DFT results

Within DFT (r2SCAN), LiCr4MoS8 [P2/m] is found to have a magnetization M of 0.00 μB/atom. Within HSE06+D3, KCuF4 [I4/mcm] is found to have a magnetization M of 0.00 μB/atom. KMoCl4 [P-1] was studied in hybrid DFT (HSE06), where its calculated smallest direct gap equals 3.54 eV. TaFeP [P-62m] was studied in DFT (r2SCAN), where its ΔEf equals -0.65 eV/atom. Within DFT (r2SCAN), La3YN4 [R-3m] is found to have a ΔEf of -1.59 eV/atom. Within DFT (r2SCAN), ThMn2As2 [I4/mmm] is found to have a calculated density of 8.41 g/cc, an energy above the lowest-energy combination of other phases of 88 meV/atom, an atomization energy per atom of 4.41 eV/atom and a D(EF) of 0.37 per eV per atom. Within r2SCAN+rVV10, CsRbAu2 [Fm-3m] is found to have a calculated density of 7.29 g/cc and an atomization energy per atom of 2.58 eV/atom. YPb [I4_1/amd] was studied in DFT (r2SCAN), where its ΔEf equals -0.67 eV/atom. Ag2MnO2 [R-3m] was studied in DFT (r2SCAN), where its ΔEf equals -1.15 eV/atom. BaRhTe [P6_3/mmc] was studied in DFT (PBE), where its cell volume per atom equals 29.1 Å³/atom. Within DFT (r2SCAN), KPtF6 [R-3] (remark: the magnetic order is undecided) is found to have a largest site-resolved magnetic moment of 0.36 μB, a saturation magnetic polarisation Js of 0.10 T, an absolute DOS spin polarization at EF of 100 % and a FM stabilisation energy against the most favourable competing order of 3 meV per magnetic atom. Within r2SCAN+U, Co2O(PO4) [P4122] is found to have a largest site-resolved magnetic moment of 2.94 μB, a saturation magnetic polarisation Js of 0.00 T and a FM stabilisation energy against the most favourable competing order of -105 meV per magnetic atom. Within DFT (r2SCAN), KIrCl2F4 [P4_2/mcm] is found to have a cell volume per atom of 20.7 Å³/atom. Ca4Ti3O10 [I4/mmm] was studied in DFT (PBE), where its magnetization M equals 0.00 μB/atom. Pt2SnBi3 [Pm] was studied in r2SCAN+rVV10, where its cell volume per atom equals 25.5 Å³/atom. Within DFT (r2SCAN), LuCuS2 [Pnma] is found to have a cell volume per atom of 19.7 Å³/atom. Measurements on it find a volume of 20.06 Å³/atom (diffraction).